Calculated properties

PBEsol gives Mg3CdZn2O6 in P3m1 (at 7.5 GPa) a lattice parameter a of 3.000 Å, a c-axis lattice parameter of 14.83 Å, a density of 5.920 g/cc, a mean nearest-neighbour (NN) spacing of 2.105 Å, a minimum first-shell coordination distance d_min of Cd of 2.287 Å and a maximum first-shell Cd–neighbour separation r_max of 2.291 Å.

PBEsol gives a sheet of HfNI a lattice parameter a of 3.671 Å, a mean nearest-neighbour (NN) spacing of 2.440 Å, a thickness between the outermost atoms of 6.895 Å, a minimum first-shell coordination distance d_min of I of 3.041 Å and a maximum first-shell I–neighbour separation r_max of 3.671 Å.

PBE+D3(BJ) predicts that Sn4PtS2Se8 in P-3m1 (at 6 GPa) has a lattice parameter a of 3.747 Å, a c-axis lattice parameter of 26.08 Å, a density of 7.149 g/cc, a mean nearest-neighbour (NN) spacing of 2.626 Å and an avg. NN distance at the Pt site (6 neighbors) of 2.502 Å.

PBE predicts that Ir3CdN in Pm-3m has a lattice parameter a of 4.143 Å, a density of 16.42 g/cc and a mean nearest-neighbour (NN) spacing of 2.243 Å.

PBEsol gives SnPtTe4 in P2/m a lattice parameter a of 5.395 Å, a b of 4.131 Å, a c-axis lattice parameter of 7.256 Å, a density of 8.464 g/cc, a mean nearest-neighbour (NN) spacing of 2.762 Å and a β (conventional cell) of 90.69 degrees.

PBE predicts that L10 MnGa in P4/mmm has a lattice parameter a of 2.718 Å, a c-axis lattice parameter of 3.649 Å, a density of 7.677 g/cc, a mean nearest-neighbour (NN) spacing of 2.650 Å, a minimum first-shell coordination distance d_min of Ga of 2.650 Å and a maximum first-shell Ga–neighbour separation r_max of 2.718 Å.

PBE gives In2Ga3AlSb6 in P3m1 a lattice parameter a of 4.498 Å, a c-axis lattice parameter of 22.06 Å, a density of 5.140 g/cc, a mean nearest-neighbour (NN) spacing of 2.720 Å, a minimum first-shell coordination distance d_min of Ga of 2.686 Å and a maximum first-shell Ga–neighbour separation r_max of 2.734 Å.

PBE predicts that H4AsF in P6_3mc (remark: doubtful) has a lattice parameter a of 6.099 Å.

PBE gives hcp Zn in P6_3/mmc (-1% uniaxial deformation along [0001]) a lattice parameter a of 2.634 Å, a c-axis lattice parameter of 5.066 Å, a density of 7.131 g/cc, a mean nearest-neighbour (NN) spacing of 2.634 Å, a minimum first-shell coordination distance d_min of Zn of 2.634 Å and a maximum first-shell Zn–neighbour separation r_max of 2.954 Å. In the lab, unstrained Zn (P63/mmc) shows a = 2.665, c = 4.947 Å (293 K). In the lab, unstrained Zn (hcp, P63/mmc) shows a density of 7.14 g/cm³ (293 K).

PBEsol gives ZrTi2N3 in I4/mmm a lattice parameter a of 3.078 Å, a c-axis lattice parameter of 13.00 Å, a density of 6.173 g/cc and a mean nearest-neighbour (NN) spacing of 2.085 Å.

PBE gives Ti4NbN5 in C2/m a lattice parameter a of 10.06 Å, a b of 3.026 Å, a c-axis lattice parameter of 7.436 Å, a density of 5.979 g/cc, a mean nearest-neighbour (NN) spacing of 2.113 Å and a β (conventional cell) of 119.6 degrees.

r2SCAN gives BaSi6N8 in Imm2 ((100)-plane biaxial strain: +0.5%) a lattice parameter a of 7.911 Å, a b of 9.400 Å, a c-axis lattice parameter of 4.864 Å, a density of 3.837 g/cc, a mean nearest-neighbour (NN) spacing of 1.787 Å and a minimum first-shell coordination distance d_min of Si of 1.669 Å. In the lab, BaSi6N8 (Imm2) shows a = 7.932, b = 9.344, c = 4.836 Å (powder X-ray diffraction, on the paper's own axes).

PBE predicts that PdAuSn8 in C222 ((001)-plane biaxial strain: +1%) has a lattice parameter a of 6.643 Å, a b of 11.81 Å, a c-axis lattice parameter of 6.552 Å, a density of 8.095 g/cc, a mean nearest-neighbour (NN) spacing of 2.844 Å and a minimum first-shell coordination distance d_min of Sn of 2.831 Å.

PBE predicts that Nb2VNi9 in P6_3mc has a lattice parameter a of 4.698 Å and a c-axis lattice parameter of 15.33 Å.

PBE gives LaY2ScO6 in P3m1 a lattice parameter a of 3.693 Å, a c-axis lattice parameter of 11.74 Å, a density of 5.478 g/cc and a mean nearest-neighbour (NN) spacing of 2.252 Å.

PBEsol predicts that CaTi2Pb2 in P4/nmm (external pressure of 2 GPa) has a lattice parameter a of 4.375 Å, a c-axis lattice parameter of 12.74 Å, a density of 7.495 g/cc, a mean nearest-neighbour (NN) spacing of 2.882 Å, a minimum first-shell coordination distance d_min of Ti of 2.701 Å and a maximum first-shell Ti–neighbour separation r_max of 3.094 Å.

PBEsol predicts that Mo2Co in Fm-3m (external pressure of 4 GPa) has a lattice parameter a of 5.639 Å, a density of 9.290 g/cc, a mean nearest-neighbour (NN) spacing of 2.442 Å, a minimum first-shell coordination distance d_min of Co of 2.442 Å, a maximum first-shell Co–neighbour separation r_max of 2.442 Å and a volume strain ε_V of -1.686 %.

PBEsol predicts that ZrTaC2 in P-3m1 has a lattice parameter a of 3.218 Å, a c-axis lattice parameter of 15.78 Å, a density of 10.43 g/cc and a mean nearest-neighbour (NN) spacing of 2.263 Å.

PBEsol predicts that CdSbSnBr in Pmmn (+1.5% uniaxial deformation along [010]) has a lattice parameter a of 4.053 Å, a b of 4.316 Å, a c-axis lattice parameter of 12.55 Å, a density of 6.547 g/cc, a mean nearest-neighbour (NN) spacing of 3.029 Å and a minimum first-shell coordination distance d_min of Cd of 2.946 Å.

PBEsol gives MgZnO2 in P4/mmm a lattice parameter a of 3.004 Å, a c-axis lattice parameter of 4.238 Å, a density of 5.284 g/cc, a mean nearest-neighbour (NN) spacing of 2.119 Å, a minimum first-shell coordination distance d_min of Zn of 2.119 Å and a maximum first-shell Zn–neighbour separation r_max of 2.124 Å.

PBEsol gives In4GaP3Sb2 in R3m a lattice parameter a of 4.269 Å, a c-axis lattice parameter of 52.90 Å, a density of 5.163 g/cc and a mean nearest-neighbour (NN) spacing of 2.576 Å.

PBE predicts that ZrNiAl in P-62m ((11-20)-plane biaxial strain: -1%) has a lattice parameter a of 6.846 Å, a c-axis lattice parameter of 3.494 Å, a density of 6.157 g/cc, a mean nearest-neighbour (NN) spacing of 2.570 Å, a minimum first-shell coordination distance d_min of Al of 2.440 Å and a maximum first-shell Al–neighbour separation r_max of 3.024 Å. When unstrained ZrNiAl (P-62m) is measured, a = 6.915 Å (X-ray diffraction).

PBEsol predicts that PtNi3Ge2Si2 in Pm (-1% uniaxial strain along [010]) has a lattice parameter a of 5.341 Å, a b of 3.408 Å, a c-axis lattice parameter of 11.64 Å, a density of 8.977 g/cc, a mean nearest-neighbour (NN) spacing of 2.328 Å and a minimum first-shell coordination distance d_min of Ge of 2.305 Å.

PBE predicts that a free-standing 2D crystal of TiSnS4 has a lattice parameter a of 3.552 Å, a b of 6.306 Å, a mean nearest-neighbour (NN) spacing of 2.485 Å, a thickness between the outermost atoms of 2.902 Å, a minimum first-shell coordination distance d_min of S of 2.454 Å and a maximum first-shell S–neighbour separation r_max of 2.627 Å.

LDA predicts that KLi2BN2 in I4/mmm has a lattice parameter a of 3.827 Å, a c-axis lattice parameter of 8.993 Å, a density of 2.315 g/cc and a mean nearest-neighbour (NN) spacing of 1.826 Å.

PBEsol gives Sr5Bi3 in P63/mcm (+1.5% uniaxial strain along [11-20]) a lattice parameter a of 9.656 Å, a c-axis lattice parameter of 7.379 Å, a density of 5.885 g/cc, a mean nearest-neighbour (NN) spacing of 3.363 Å, a minimum first-shell coordination distance d_min of Sr of 3.304 Å and a maximum first-shell Sr–neighbour separation r_max of 4.142 Å. Experimentally, unstrained Sr5Bi3 (Mn5Si3 type, P63/mcm) has a = 9.63, c = 7.63 Å (X-ray diffraction) and a density of 5.77 g/cm³ (X-ray diffraction).

PBEsol predicts that KBiTi2O6 in Amm2 (at 8 GPa) has a lattice parameter a of 7.695 Å, a b of 5.427 Å, a c-axis lattice parameter of 5.509 Å, a density of 6.348 g/cc, a mean nearest-neighbour (NN) spacing of 1.991 Å and an avg. NN distance at the Ti site (6 neighbors) of 1.943 Å. In the lab, K0.5Bi0.5TiO3 (alloy, tetragonal, P4mm) at ambient pressure shows a density of 5.77 g/cm³ (ceramic, 298 K, X-ray density, powder XRD Rietveld).

r2SCAN predicts that ZrTa3Nb4N8 in P3m1 ((0001)-plane biaxial strain: -0.5%) has a lattice parameter a of 2.969 Å, a c-axis lattice parameter of 22.45 Å, a density of 10.82 g/cc, a mean nearest-neighbour (NN) spacing of 2.203 Å, a minimum first-shell coordination distance d_min of Nb of 2.172 Å and a maximum first-shell Nb–neighbour separation r_max of 2.227 Å.

PBE+D3(BJ) gives WPCl in P-6m2 a lattice parameter a of 3.009 Å, a c-axis lattice parameter of 12.91 Å, a density of 8.208 g/cc, a mean nearest-neighbour (NN) spacing of 2.503 Å, a minimum first-shell coordination distance d_min of P of 2.483 Å and a maximum first-shell P–neighbour separation r_max of 2.483 Å.

PBE gives BaSc2ZrS4 in C2/m ((001)-plane biaxial strain: +0.75%) a lattice parameter a of 12.18 Å, a b of 3.754 Å, a c-axis lattice parameter of 8.022 Å, a density of 4.099 g/cc, a mean nearest-neighbour (NN) spacing of 2.614 Å and a minimum first-shell coordination distance d_min of Zr of 2.674 Å.

PBEsol gives δ-Pd2Al3 a lattice parameter a of 4.200 Å, a c-axis lattice parameter of 5.164 Å, a density of 6.183 g/cc, a mean nearest-neighbour (NN) spacing of 2.532 Å, a minimum first-shell coordination distance d_min of Pd of 2.526 Å and a maximum first-shell Pd–neighbour separation r_max of 2.911 Å. Experimentally, Pd2Al3 (P-3m1) has a = 4.22, c = 5.15 Å (Ni2Al3 type (D5_13), hexagonal, X-ray diffraction) and a density of 6.132 g/cm³ (X-ray).

PBE predicts that LiInS2 in Pna21 has a lattice parameter a of 6.989 Å, a b of 8.154 Å, a c-axis lattice parameter of 6.579 Å, a density of 3.293 g/cc, a mean nearest-neighbour (NN) spacing of 2.466 Å and a minimum first-shell coordination distance d_min of S of 2.454 Å. Experiment gives it a = 6.874, b = 8.033, c = 6.462 Å (orthorhombic wurtzite-type (beta-NaFeO2 type), Pna21 setting, X-ray diffraction, on the paper's own axes) and a density of 3.44 g/cm³ (single crystal, annealed, rose-coloured).